{"formula": "Al2AsSb", "sg": "R-3m", "xc": "DFT-PBEsol", "remark": "without LO-TO splitting", "highest Γ-point phonon frequency [1/cm]": 297}
{"formula": "rhombohedral bismuth telluride", "case": "uniaxial strain ∥ [11-20]: +1.5%", "experiment": "unstrained Bi2Te3 (R-3m): highest zone-centre phonon 137.6 cm⁻¹ (4 K, Raman scattering)", "xc": "rVV10", "remark": "without LO-TO splitting", "highest Γ-point phonon frequency [1/cm]": 131}
{"formula": "Cu3Au-type Pt3Sn", "case": "(001) biaxial strain, ε = +2%", "xc": "PET-OMat-S (machine-learned potential)", "remark": "without LO-TO splitting", "highest Γ-point phonon frequency [1/cm]": 165}
{"formula": "TaCoGe", "sg": "P4/nmm", "xc": "MACE-MPA-0 (machine-learned potential)", "remark": "without LO-TO splitting", "highest Γ-point phonon frequency [1/cm]": 286}
{"formula": "Sc2GeS", "sg": "R-3m", "xc": "DFT-PBEsol", "remark": "without LO-TO splitting", "highest Γ-point phonon frequency [1/cm]": 304}
{"formula": "ZnIn2SnN4", "sg": "I-4", "xc": "DFT-PBEsol", "remark": "without LO-TO splitting", "highest Γ-point phonon frequency [1/cm]": 606}
{"formula": "silicon carbide (SiC)", "sg": "P3m1", "experiment": "SiC (3C (zinc blende), F-43m): highest zone-centre phonon 797.5 cm⁻¹ (292 K, FTIR reflectance)", "xc": "GFN1-xTB (tight binding)", "remark": "without LO-TO splitting", "highest Γ-point phonon frequency [1/cm]": 765}
{"formula": "FeCu2Ga4", "sg": "I4/mmm", "case": "in the FeCu2Al4 lattice", "xc": "DFT-r2SCAN", "remark": "without LO-TO splitting", "highest Γ-point phonon frequency [1/cm]": 294}